1. cubic Cd2Bi2O7 [Fd-3m]: PBE mean atomic volume 14.5 Å³/atom
2. monoclinic Ba2CoGaF9 [P21]: PBE+U mean atomic volume 15.2 Å³/atom
3. trigonal TiSiC2 [P3m1]: PBE mean atomic volume 11.8 Å³/atom
4. orthorhombic Ba3Ti2SnO9 [Amm2], +0.8% uniaxial deformation along [001]: SevenNet-l3i5 (machine-learned potential) mean atomic volume 13.8 Å³/atom
5. HgMg3S4 [P3m1]: PBE mean atomic volume 24.0 Å³/atom
6. cubic TaCu2 [Fd-3m]: PBE mean atomic volume 13.9 Å³/atom
7. rhombohedral Ta2NbW2C5 [R-3m], (0001) in-plane biaxial strain of -1.5%: PET-MAD-S 1.6 (machine-learned potential) mean atomic volume 10.7 Å³/atom
8. hexagonal yttrium oxide [P-3m1], (0001) in-plane biaxial strain of +1%: PBE mean atomic volume 13.9 Å³/atom; vs experimental value: unstrained Y2O3 (Ia-3): volume 14.89 Å³/atom (diffraction)
9. cubic rubidium hexabromotellurate: MACE-MPA-0 (machine-learned potential) mean atomic volume 38.4 Å³/atom
10. PdNi3Si4 [Pm], +1.5% biaxial strain in the (001) plane: PET-OMat-S (machine-learned potential) mean atomic volume 13.0 Å³/atom
11. orthorhombic TaNbMo2S8 [Imm2], (010) in-plane biaxial strain of +1%: rev-vdW-DF2 mean atomic volume 18.8 Å³/atom
12. orthorhombic Tl-2201 [Cmce], (001) in-plane biaxial strain of -1.6%: PBE mean atomic volume 16.4 Å³/atom; vs experimental value: unstrained Tl2Ba2CuO6 (Cmce): volume 15.87 Å³/atom (diffraction)
13. hexagonal Au2Pt [P63/mmc]: PBEsol mean atomic volume 16.6 Å³/atom
14. monoclinic Mg6SSe5 [Cm]: PET-OMAD-S (machine-learned potential) mean atomic volume 25.5 Å³/atom
15. hexagonal LaLi2 [P6/mmm]: PBEsol mean atomic volume 25.7 Å³/atom
16. hexagonal TaWS4 [P-6m2]: rev-vdW-DF2 mean atomic volume 18.5 Å³/atom
17. TiS2 [P-3m1], +2% biaxial strain in the (0001) plane: r²SCAN+rVV10 mean atomic volume 19.8 Å³/atom; vs experimental value: unstrained TiS2 (P-3m1): volume 19.14 Å³/atom (diffraction)
18. CuCoAl2 [P4/mmm]: LDA mean atomic volume 11.7 Å³/atom
19. monoclinic InGaPAs [Cm], (001) in-plane biaxial strain of -3%: PBE mean atomic volume 24.1 Å³/atom
20. GeTiO3 [Amm2]: PBE+U mean atomic volume 12.6 Å³/atom
21. Pb2TiVS6 [Pmm2], -0.8% biaxial strain in the (001) plane: PET-OMat-S (machine-learned potential) (remark: doubtful: it relaxed to a cell whose proportions differ from the given one's by over 8%) mean atomic volume 24.4 Å³/atom
22. monoclinic Mg5HgSTe2Se3 [Cm]: PBEsol mean atomic volume 28.1 Å³/atom
23. MgCd7O8 [P3m1]: PBEsol mean atomic volume 15.6 Å³/atom
24. trigonal NaInBr4 [P3m1], -0.5% uniaxial deformation along [11-20]: PBE+D3(BJ) mean atomic volume 27.5 Å³/atom; vs experimental value: unstrained NaInBr4 (P212121): volume 32.80 Å³/atom (diffraction)
25. orthorhombic PdAuGe2 [Pmn21]: SCAN mean atomic volume 17.3 Å³/atom
26. BaSrZr2O6 [P4/mmm], -0.8% uniaxial strain along [100]: PBEsol mean atomic volume 14.3 Å³/atom
27. tetragonal WMoO4 [P-421m]: r2SCAN mean atomic volume 11.1 Å³/atom
28. CsCl-type AgZn: CHGNet 0.3.0 (machine-learned potential) mean atomic volume 16.1 Å³/atom; vs experimental value: volume 15.72 Å³/atom (diffraction)
29. orthorhombic Ni2GeSi [Pmn21]: PBE mean atomic volume 13.0 Å³/atom
30. trigonal In8NAs4Sb3 [P3m1]: PET-OMat-S (machine-learned potential) mean atomic volume 30.4 Å³/atom
31. trigonal HfGeS3Se [P3m1]: PBE+D3(BJ) mean atomic volume 21.2 Å³/atom
32. Ag2Sc2TeSe3 [Fmm2]: PBE mean atomic volume 29.6 Å³/atom